Calculated properties

| compound | symmetry | system | theory | remark | result | experiment |
|---|---|---|---|---|---|---|
| Cd2SSe | P4/mmm, tetragonal | (110) surface, film thickness 11.0 Å | revPBE | doubtful: it includes the strain energy of another functional's geometry | E_surf 0.04 J m⁻² | - |
| Al2CTe | R3m | (11-20) surface, 9.1 Å film | WC | doubtful: it includes the strain energy of another functional's geometry | E_surf 0.58 J m⁻² | - |
| Mg3H4Se5 | P-3m1, trigonal | neutral missing H atom (site 2 of 2), periodic cell with 36 atoms | PBE+D3(BJ) | doubtful: the moment doesn't fit the electron count, so bands are partly filled on this k-mesh | computed widest band gap in the vicinity of the Fermi level 2.426 eV; computed ε(lowest unoccupied) − ε(highest occupied) 0.000 eV | - |
| CaCd2P2 | P-3m1 | - | PBEsol | - | cell parameter a 4.252 angstrom; c-axis lattice parameter 6.931 angstrom | a = 4.277, c = 7.031 Å (diffraction) |
| fluorite-type CoSi2 | - | (111) surface, film thickness 12.3 Å | LDA | - | electron work function 5.19 eV | CoSi2 (Fm-3m): work function 4.4 eV |
| magnesium zinc oxide (MgZnO2) | P4/mmm, tetragonal | (110) surface, film thickness 12.7 Å | LDA | - | EA 3.53 eV | - |
| SnSSe | I4_1md, tetragonal | (110) surface, film thickness 7.9 Å | HSE06 | - | computed min. direct gap 1.527 eV | - |
| scandium aluminum nitride (Sc2AlN3) | Cmc2_1, orthorhombic | (100) surface, film thickness 5.3 Å | PBEsol | - | EA 2.06 eV | - |